Relaxed structures from a DFT study of ZnO (P63mc) with Mo on 6.25% of the Zn sites (2.6×10²¹ cm⁻³); periodic array of neutral dopants, at the undoped r2SCAN lattice

They can include metastable forms, forms that only their symmetry keeps from distorting, and reference structures, such as a clean host or a free molecule. Many lattices were held, and may come from another functional.

A doped cell (1 Mo, 16 O and 15 Zn atoms, net moment 3.1 μB), relaxed in r2SCAN on the undoped crystal's lattice:
32
Lattice="6.471 0 0 3.2355 5.604 0 0 0 10.4233" pbc="T T T"
Zn 3.165 1.827 0.025
Zn 6.506 1.893 0.02
Zn 4.893 4.688 0.02
Mo 8.368 4.831 0.04
O 3.239 1.87 1.974
O 6.472 1.878 1.986
O 4.863 4.666 1.986
O 8.084 4.667 1.978
Zn 1.609 0.929 2.617
Zn 6.442 3.719 2.643
Zn 4.866 0.987 2.666
Zn 3.288 3.72 2.666
O 1.606 0.927 4.578
O 4.856 0.929 4.608
O 3.233 3.741 4.608
O 6.483 3.743 4.593
Zn 3.216 1.857 5.182
Zn 6.481 1.877 5.212
Zn 4.866 4.674 5.212
Zn 8.085 4.668 5.237
O 3.21 1.853 7.157
O 6.473 1.883 7.187
O 4.867 4.664 7.187
O 8.094 4.673 7.234
Zn 4.842 0.966 7.692
Zn 3.258 3.71 7.692
Zn 1.602 0.925 7.786
Zn 6.468 3.734 7.84
O 4.805 1.008 9.726
O 3.275 3.657 9.726
O 1.604 0.926 9.758
O 6.476 3.739 9.815

A doped cell (1 Mo, 16 O and 15 Zn atoms, net moment 3 μB), relaxed in r2SCAN on the undoped crystal's lattice:
32
Lattice="6.471 0 0 3.2355 5.604 0 0 0 10.4233" pbc="T T T"
Zn 3.354 1.937 0.005
Zn 6.581 1.793 0.096
Zn 4.843 4.803 0.096
O 8.002 4.62 1.747
O 6.461 1.837 2.032
O 3.258 1.881 1.96
O 4.821 4.677 2.032
Zn 4.831 0.863 2.588
Zn 1.652 0.954 2.632
Zn 6.437 3.716 2.634
Zn 3.162 3.752 2.588
O 1.627 0.94 4.586
O 4.827 0.866 4.572
O 3.163 3.748 4.572
O 6.459 3.729 4.607
Zn 6.451 1.83 5.141
Zn 4.81 4.672 5.141
Zn 3.243 1.872 5.184
Zn 8.047 4.646 5.321
O 6.479 1.813 7.128
O 4.809 4.704 7.128
O 3.256 1.88 7.176
O 8.009 4.624 7.445
Zn 6.311 3.643 7.698
Zn 1.638 0.946 7.789
Zn 4.863 0.968 7.774
Zn 3.27 3.727 7.774
O 6.199 3.579 9.75
O 4.99 0.949 9.792
O 1.74 1.005 9.771
O 3.317 3.847 9.792
Mo 7.886 4.553 10.081

A doped cell (MoZn15O16, net moment 3.1 μB), relaxed in r2SCAN on the undoped crystal's lattice:
{"group": "P3m1", "cell": {"a": 6.471, "c": 10.423}, "sites": [["Mo", "1c", "2/3", "1/3", 0.9766], ["O", "1b", "1/3", "2/3", 0.4379], ["O", "1b", "1/3", "2/3", 0.9369], ["O", "1c", "2/3", "1/3", 0.1733], ["O", "1c", "2/3", "1/3", 0.7084], ["O", "3d", 0.1661, 0.3322, 0.1915], ["O", "3d", 0.1682, 0.3364, 0.6846], ["O", "3d", 0.3115, 0.1558, 0.9359], ["O", "3d", 0.3397, 0.1699, 0.4399], ["Zn", "1b", "1/3", "2/3", 0.2502], ["Zn", "1b", "1/3", "2/3", 0.7466], ["Zn", "1c", "2/3", "1/3", 0.5094], ["Zn", "3d", 0.167, 0.3341, 0.4945], ["Zn", "3d", 0.1699, 0.3397, 0.0045], ["Zn", "3d", 0.3198, 0.1599, 0.7423], ["Zn", "3d", 0.3358, 0.1679, 0.251]]}
